DFT results

Within PBE+D3(BJ), an ultrathin sheet of BrClNi (bilayer, 180° twist, Cl on top of Ni) is found to have a magnetic moment per atom of 0.7 Bohr magnetons per atom.
Within DFT-LDA, Ni₃S₂ (R32) is found to have a formation energy of -0.6 eV/atom. Measurements on it find a formation enthalpy of -216.3 kJ/mol (heazlewoodite, 298.15 K).
hcp Li (P6₃/mmc) was studied in DFT (PBE), where its mean atomic volume equals 20 Å³ per atom. Experimentally, it has a volume of 21.34 Å³/atom (78 K, diffraction).
Within PBEsol+D3(BJ), BrCl₂IK₄ (P2/m) ((1+1) SL) is found to have an electron effective mass m* of 0.38 m₀.
A sheet of PtSe2 (two layers, parallel, Se over Pt) was studied in DFT-LDA, where its binding energy per unit area between the two layers equals 0.207 J/m^2.
Within r2SCAN meta-GGA, AsGa₂P (Pmn2₁) is found to have a calculated electronic band gap of 1.3 eV. As measured, AsGa2P (alloy, F-43m) has a band gap of 2.0 eV (300 K).
An ultrathin sheet of Ce₂I₂Te (double layer, interlayer rotation 180°, I–I eclipsed across the interface) was studied in PBE+D3(BJ), where its work function Φ equals 3.8 eV.
AuNiPdGe (P3m1) was studied in DFT (PBEsol) (remark: doubtful), where its DOS near E_F (about ±0.4 eV) equals 0.669 states/eV per atom.
An ultrathin sheet of MoTe₂ was studied in rev-vdW-DF2, where its calculated min. direct gap equals 1.130 eV.
An ultrathin sheet of CGe was studied in rev-vdW-DF2, where its a equals 3.229 Å, its mean distance to the closest neighbouring atom equals 1.864 Å and its distance between the outermost atomic planes equals 0.000 Å.
Within LAK, Hf₂Zn (I4/mmm) is found to have a DOS near E_F (about ±0.4 eV) of 0.557 states/eV per atom.
Within r2SCAN+D3(BJ), an ultrathin sheet of GaInS₂ (double layer, interlayer rotation 180°, S–S eclipsed across the interface) (remark: doubtful) is found to have an IP of 6.7 eV.
Co₂FeMnNi₂Pt₂ (Pmmm) ((1+1) SL) was studied in PET-OMat-S (machine-learned potential), where its bulk elastic modulus equals 155 GPa.
Within DFT (PBEsol), HgS₄SiZn (I4̄) is found to have an electron effective mass m* of 0.24 m₀.
AgAuCu2Sn2 (P4/mmm) (2 + 2 superlattice) was studied in MACE-MPA-0 (machine-learned potential), where its mean atomic volume equals 19 Å³ per atom.
Within DFT (PBEsol), AgAuInSn (P2/m) ((2+2) SL) is found to have a volumetric mass density of 10.10 g cm⁻³, a mean distance to the closest neighbouring atom of 2.807 Å, an a of 7.253 Å, a cell parameter along the b axis of 4.367 Å, a c-axis length of 11.18 Å and a cell angle beta (conventional cell) of 90.22 degrees.